Simulation summary

Experimentally, LaAu (Cmcm) has a = 3.95, b = 11.2, c = 4.78 Å (on the paper's own axes). According to PBEsol, orthorhombic LaAu intermetallic [Cmcm] has a lattice constant a of 3.934 Å, a unit-cell parameter b of 11.37 Å, a c-axis length of 4.761 Å, a ρ of 10.48 g/cm^3, an average distance from each atom to its closest neighbor of 3.106 Å and a shortest interatomic distance d_min of 3.070 Å.
At the r2SCAN level, Bi incorporated on the Zn sublattice (next to 4 S) in tetragonal ordered ZnS0.6Se0.4 [I-4m2] (site fraction 1/25) shows a lattice constant a of 3.948 Å, a c-axis length of 27.30 Å, an average distance from the dopant site to its 4 nearest neighbors of 2.760 Å and a per-atom volume change ΔV/V0 of 2.342 %.
At the r2SCAN level, La incorporated on the Y sublattice in B2 MgY (site fraction 1/16) shows a lattice constant a of 3.820 Å, an average distance from the dopant site to its 8 nearest neighbors of 3.352 Å and a per-atom volume change ΔV/V0 of 0.753 %.
According to PBEsol, Al incorporated on the In sublattice in tetragonal ordered InSb0.5As0.5 [P-4m2] (site fraction 1/16) has a lattice constant a of 4.435 Å, a c-axis length of 6.300 Å, an average distance from the dopant site to its 4 nearest neighbors of 2.587 Å and a per-atom volume change ΔV/V0 of -1.215 %.
When VC (Fm-3m) is measured, a = 4.18 Å (NaCl type) and the density is 5.71 g/cm³ (cubic, theoretical density). At the PBEsol level, cubic vanadium carbide shows a lattice constant a of 4.129 Å, a ρ of 5.940 g/cm^3, an average distance from each atom to its closest neighbor of 2.065 Å and a shortest interatomic distance d_min of 2.065 Å.
At the PBE level, HfZr2TiO8 [P-42m] shows a lattice constant a of 5.101 Å and a c-axis length of 5.088 Å.
According to PBEsol, Zn incorporated on the Al sublattice (next to 2 Al and 1 In) in orthorhombic ordered LaAl1.5In0.5 [Pmm2] (16.7% Zn doping) has a lattice constant a of 3.852 Å, a unit-cell parameter b of 4.671 Å, a c-axis length of 8.107 Å, an average distance from the dopant site to its 3 nearest neighbors of 2.680 Å and a per-atom volume change ΔV/V0 of -0.148 %.
According to PBE, Ag incorporated on the Pd sublattice in orthorhombic platinum palladium silicide Pt3PdSi2 [C222] (site fraction 1/4) has a lattice constant a of 5.612 Å, a unit-cell parameter b of 6.066 Å, a c-axis length of 5.608 Å, an average distance from the dopant site to its 10 nearest neighbors of 2.753 Å and a per-atom volume change ΔV/V0 of 0.997 %.
At the r2SCAN level, P substituting for C in C [Fd-3m] (1 in 32) shows a lattice constant a of 3.618 Å, an average distance from the dopant site to its 4 nearest neighbors of 1.714 Å and a per-atom volume change ΔV/V0 of 4.697 %.
When LaCuOTe (P4/nmm) is measured, a = 4.178 Å (single crystal, 153 K, single-crystal X-ray diffraction). According to PBEsol, tetragonal lanthanum copper oxytelluride [P4/nmm] has a lattice constant a of 4.135 Å, a c-axis length of 9.177 Å, a ρ of 7.325 g/cm^3, an average distance from each atom to its closest neighbor of 2.501 Å and a shortest interatomic distance d_min of 2.380 Å.
According to PBEsol, Ti incorporated on the Hf sublattice in a sheet of hafnium diselenide (site fraction 1/12) has a lattice constant a of 3.691 Å, a thickness between the outermost atoms of 3.155 Å, an average distance from the dopant site to its 6 nearest neighbors of 2.571 Å and a relative variation of the area per atom of -0.853 %.
At the PBEsol level, HfTi3Si4 [Pm] shows a lattice constant a of 5.035 Å, a unit-cell parameter b of 3.651 Å and a c-axis length of 6.566 Å.
At the PBE level, a (110) film of AlNi (about 10 Å thick) shows a lattice constant a of 2.893 Å, a unit-cell parameter b of 4.091 Å, an average distance from each atom to its closest neighbor of 2.464 Å and a thickness between the outermost atoms of 8.315 Å.
At the PBEsol level, Sn incorporated on the In sublattice in rhombohedral scandium indium gallium oxide ScInGa2O6 [R3] (site fraction 1/4) shows a lattice constant a of 5.227 Å, a c-axis length of 13.95 Å, an average distance from the dopant site to its 6 nearest neighbors of 2.143 Å and a per-atom volume change ΔV/V0 of 0.998 %.
According to PBEsol, monoclinic ordered PtSe0.5Te1.5 [Cm] has a lattice constant a of 12.23 Å, a unit-cell parameter b of 3.975 Å, a c-axis length of 6.875 Å, a ρ of 10.23 g/cm^3, an average distance from each atom to its closest neighbor of 2.625 Å and an angle between the a and c axes of the conventional cell of 124.2 °.
Experiment gives Fe3Al2Si3 (P-1) a = 4.618, b = 6.325, c = 7.481 Å (polycrystal, 98% dense, powder XRD, on the paper's own axes). At the PBEsol level, Fe3Al2Si3 [P-1] shows a lattice constant a of 4.560 Å, a unit-cell parameter b of 6.268 Å, a c-axis length of 7.389 Å, a ρ of 5.314 g/cm^3, an average distance from each atom to its closest neighbor of 2.286 Å and a shortest interatomic distance d_min of 2.198 Å.